Formula & Space group & System & Functional & Remark & Result & lab value \\
\hline
Zr$_2$PdZn$_2$ & P4/mbm, no. 127 & - & GGA-PBEsol & doubtful: the cell is unstable against strain in DFT & stiffness matrix element C11 -25.36 GPa; stiffness matrix element C12 327.5 GPa; stiffness matrix element C13 109.2 GPa; stiffness matrix element C33 167.5 GPa; stiffness matrix element C44 82.83 GPa & - \\
K$_4$Ta$_3$NbO$_{12}$ & Im$\bar{3}$m, no. 229 & neutral V$_{O}$ center (next to 2 Ta), supercell size: 40 atoms, reference: pure elements & GGA-PBEsol & - & formation enthalpy 5.9 eV & - \\
cubic magnesium gold nitride (Mg3AuN) & Pm-3m & neutral gold-on-magnesium antisite defect (Au_Mg), 40 atoms per supercell & r2SCAN meta-GGA & - & average outward relaxation of the first-neighbor shell around the defect 0.036 angstrom; largest displacement magnitude among host-lattice atoms 0.036 angstrom & - \\
FePt$_3$Ga & C2/c, no. 15 & (010) facet, 21.7 Å thick layer & TM & doubtful: it includes the strain energy of another functional's geometry & surface energy per unit area 2.4 J/m2 & - \\
Mg7AlPt4 & Imma & far pair & GGA-PBEsol & - & DOS within ~0.4 eV of E$_F$ 0.331 states/eV per atom & - \\
Sr$_3$CuSn$_3$ & P$\bar{1}$, no. 2 & neutral V$_{Sn}$ center (next to 3 Cu), periodic cell with 28 atoms & optB88-vdW & - & DOS within ~0.4 eV of E$_F$ 0.367 states/eV per atom & - \\
dolerophanite (Cu$_2$SO$_5$) & - & - & CAM-B3LYP & - & calculated HOMO-LUMO gap 6.306 eV; largest local spin magnetic moment μ$_{spin}$ 0.783 μ_B & ordered moment = 0.86 μB (monoclinic dolerophanite, for Cu, 1.5 K, neutron powder diffraction) \\
ScZrIrAg & F-43m & (110) surface, 9.3 Å film & optB88-vdW & - & DOS within ~0.2 eV of E$_F$ 0.841 states/eV per atom & - \\
Sc$_4$AsTe$_3$ & Cmmm, no. 65 & Si$_{As}$ center, on 1 of 4 sublattice sites & DFT-LDA & - & DOS within ~0.4 eV of E$_F$ 0.573 states/eV per atom & - \\
Ti$_3$InS$_6$ & R$\bar{3}$, no. 148 & Ni$_{In}$ center, on 1 of 4 sublattice sites & BEEF-vdW & - & DOS within ~0.4 eV of E$_F$ 0.576 states/eV per atom & - \\
cubic perovskite BaNbO$_3$ & Pm$\bar{3}$m, no. 221 & - & r2SCAN meta-GGA & doubtful: the k-mesh, or the interpolation on it, may be too coarse & DOS within ~0.4 eV of E$_F$ 0.291 states/eV per atom & - \\
Ca3Pt6PdB2 & C2/m & Cu substituting for Pt, 1 in 18 & GGA-PBEsol & - & DOS within ~0.4 eV of E$_F$ 0.255 states/eV per atom & - \\